DFT results

hexagonal In<sub>3</sub>Ir<sub>2</sub>Ta<sub>3</sub> in #189
functional: SevenNet-l3i5 (machine-learned potential)
remark: doubtful: it relaxed to a cell whose proportions differ from the given one's by over 8%
shear modulus (Hill average): 30.87 GPa
Young's modulus (Hill average): 86.51 GPa
elastic constant C11: 191.8 GPa
elastic constant C12: 131.7 GPa
elastic constant C13: 131.4 GPa
elastic constant C33: 155.3 GPa

orthorhombic AlGa<sub>3</sub>NP<sub>3</sub> in #38
functional: PET-OMAD-S (machine-learned potential)
lowest optical phonon at the zone centre (negative if imaginary): 70.93 cm⁻¹

gamma-AlTi
functional: EAM (force field)
remark: without LO-TO splitting
top optical phonon: 288 cm-1

Mg2HfZrCu4 in P4/mmm
functional: DFT-LDA
volume: 15.1 Å³/atom

Ca3LaCd4Si4 in C2/m
functional: GGA-PBEsol
transverse speed of sound in a polycrystal: 2.596 km/s
elastic Debye temperature: 302.8 K

orthorhombic Br<sub>5</sub>ClK<sub>2</sub>V<sub>2</sub> in #38
functional: DFT-LDA
remark: not the ground state; doubtful: it includes the strain energy of another functional's geometry
energy of formation: -1.48 eV/atom

orthorhombic ClGeH<sub>3</sub> in #36
functional: evGW@r²SCAN
theoretical band gap: 8.98 eV

CuAu-I-type MnNi
functional: MS2
volume: 12.1 Å³/atom
experiment: volume 11.89 Å³/atom (diffraction)

double perovskite GeLa<sub>2</sub>MgO<sub>6</sub>, at p = 5 GPa
functional: evGW0@r²SCAN
theoretical smallest direct gap: 7.667 eV

trigonal Mo<sub>4</sub>STe<sub>7</sub> in #156, uniaxial strain ε = -3% along [0001]
functional: r²SCAN+rVV10
mean transverse strain: 0.252 %

tetragonal CdHg<sub>2</sub>MgS<sub>4</sub> in #121
functional: DFT-LDA
theoretical band gap: 0.53 eV

tetragonal AlHfRh<sub>4</sub>Zn<sub>2</sub> in #123
functional: GGA-PBEsol
lowest optical phonon at the zone centre (negative if imaginary): 114.9 cm⁻¹
resistivity from phonons at 300 K (in the basal plane): 8.654 μΩ cm
resistivity from phonons at 300 K (along c): 7.265 μΩ cm
electron-phonon coupling constant λ: 0.105
electrons' mean free path at 300 K: 28.92 nm

tetragonal Br<sub>5</sub>K<sub>2</sub>Ni in #107
functional: DFT-LDA
remark: doubtful: it includes the strain energy of another functional's geometry
energy of formation: -1.29 eV/atom

NbIrCo in P63/mmc, at 4 GPa
functional: optB86b-vdW
density of states within about 0.2 eV of the Fermi level: 0.799 states/eV per atom

tetragonal SnTi<sub>3</sub>Zn<sub>2</sub> in #123, fixed Ti<sub>3</sub>Zn<sub>2</sub>Ga cell
functional: GGA-PBEsol
lowest optical phonon at the zone centre (negative if imaginary): 97.76 cm⁻¹

tetragonal In<sub>4</sub>P<sub>5</sub>Y in #119
functional: r²SCAN
hole mass (harmonic mean over directions): 0.402 m_e

triclinic AlCu<sub>2</sub>InSSeTe<sub>2</sub> in #1
functional: GGA-PBEsol
bulk modulus: 62 GPa

rhombohedral AlAsSZn in #160
functional: GGA-PBEsol
remark: without LO-TO splitting
top optical phonon: 406 cm-1

orthorhombic Al<sub>9</sub>MoNbTa in #42
functional: r²SCAN
density: 5.498 g/cm³
mean distance to the nearest neighbour: 2.688 Å
lattice constant a: 5.400 Å
lattice constant b: 8.457 Å
lattice constant c: 16.20 Å
mean distance from the Mo site to its 12 nearest neighbours: 2.795 Å

CdMg2Zn2Se5 in R3m
functional: HISS+SOC
theoretical band gap: 2.53 eV

cubic GaMo<sub>6</sub>Sb in #200
functional: WC
density of states within about 0.2 eV of the Fermi level: 0.502 states/eV per atom

tetragonal NbO<sub>6</sub>Sr<sub>2</sub>Ti in #87, +3% axial strain along [110] at fixed cross-section
functional: r²SCAN
mean distance to the nearest neighbour: 2.142 Å
shortest distance from Nb to its first shell of neighbours: 1.999 Å
longest distance from Nb to its first shell of neighbours: 2.046 Å

3R-S<sub>2</sub>W, [11-20]–[0001] shear strain: +2.25%
functional: GFN1-xTB (tight binding)
remark: doubtful: it relaxed to a cell whose proportions differ from the given one's by over 8%
theoretical band gap: 1.81 eV
experiment: unstrained S2W (3R, R3m): optical gap 2.07 eV

α-SSn in #62, (001) plane strained biaxially by -2.25%, remaining dimensions unchanged
functional: LAK
theoretical smallest direct gap: 1.469 eV
experiment: unstrained SSn (orthorhombic, Pnma): smallest direct gap 1.3 eV (approximate)

tetragonal In<sub>3</sub>SnZn<sub>2</sub> in #123
functional: PET-MAD-S 1.6 (machine-learned potential)
energy of formation: 0.11 eV/atom

trigonal CNTa<sub>2</sub>V<sub>2</sub> in #164
functional: HSE
volume: 12.1 Å³/atom

tetragonal BaPdSi<sub>3</sub> in #107
functional: HSE
energy of formation: -0.52 eV/atom

MgCeSn in I4/mmm, +1% biaxial strain in the (100) plane
functional: PET-OMat-S (machine-learned potential)
energy relative to the unstrained cell: 1.516 meV/atom
mean in-plane stress, positive in tension: 0.852 GPa

tetragonal Mg<sub>2</sub>N<sub>2</sub>Zn in #139, uniaxial strain ε = +1% along [100]
functional: PET-OMAD-S (machine-learned potential)
energy relative to the unstrained cell: 0.854 meV/atom
uniaxial stress, positive in tension: 2.281 GPa

γ-BrH<sub>4</sub>N in #129
functional: DFT-LDA
volume: 10.0 Å³/atom
experiment: volume 11.70 Å³/atom (diffraction)

Mg2ZnCd3Se4Te2 in Cm
functional: SCAN+rVV10
theoretical band gap: 1.01 eV

monoclinic Cu<sub>4</sub>Nb<sub>3</sub>O<sub>12</sub>Ta in #5
functional: HSE
mean distance from Nb to its 6 nearest neighbours: 2.003 Å
mean distance from Ta to its 6 nearest neighbours: 1.996 Å